Computed values

With r²SCAN+rVV10, we obtain for Cd$_8$PtTe$_{32}$Zn$_{23}$ (space group P$\bar{4}$2m) a volume of 29.6 Å³ per atom. With r²SCAN+rVV10, we obtain for F$_6$NbTl (space group R$\bar{3}$) a shear modulus of 4 GPa and a Young's modulus of 10 GPa. Calculations on Nowotny–Juza LiNZn with r²SCAN yield a volume of 9.6 Å³ per atom. Measurements on it find a volume of 9.67 Å³/atom (diffraction). With PBEsol, we obtain for Nb$_3$V (space group Cmcm) a formation energy of 0.05 eV per atom. With r²SCAN, we obtain for C$_4$Nb$_4$Sc (space group C2/m) a volume of 12.5 Å³ per atom. Calculations on Ge$_3$Ho$_2$Pt$_9$ (space group C2/c) with r²SCAN yield a volume of 16.7 Å³ per atom. With r²SCAN, we obtain for Ag2CrF8 (space group P21/c) a density of 4.10 g/cm³, an energy above competing phases of 29 meV/atom and a cohesive energy of 3.43 eV/atom. With RPA on RPBE's orbitals, for r²SCAN's lowest face, we obtain for alpha-MoSi$_2$ a surface energy by the RPA of 2.57 J/m².